Formula & Space group & Functional & Formation enthalpy [eV/atom] & lab value \\
\hline
GeS₂ & P4₂/nmc, no. 137 & r2SCAN+D4 & -0.37 & GeS2 (P21/c): formation enthalpy -125 kJ/mol (at 298 K, by fluorine bomb calorimetry) \\
Mn₅PtSn₂ & Amm2, no. 38 & DFT-r2SCAN & -0.21 & - \\
AgMnNaTe₂ & Fdd2, no. 43 & DFT-r2SCAN & -0.58 & - \\
Ba₂GeSbZn & Pbcm, no. 57 & r2SCAN+rVV10 & -0.77 & - \\